## OI-hafnia
GW (G₀W₀@PBEsol) results
computed minimum direct energy gap: 5.989 eV
experiment: HfO2 (monoclinic, P21/c): smallest direct gap 5.61 eV (powder, 300 K, diffuse reflectance)

## KNOF2 (Pnma), (100) facet, 10.3 Å thick
HSE06 results
computed minimum direct energy gap: 4.965 eV

## SnGeS2Se2 (P2_1/m), sheet, 4 layers thick
HSE06 results
computed minimum direct energy gap: 1.121 eV
hole effective mass (harmonic mean over directions): 0.441 m₀

## ordered Ge0.5Si0.5C (Ama2), (100) facet, 5.3 Å thick
HSE06 results
computed minimum direct energy gap: 0.708 eV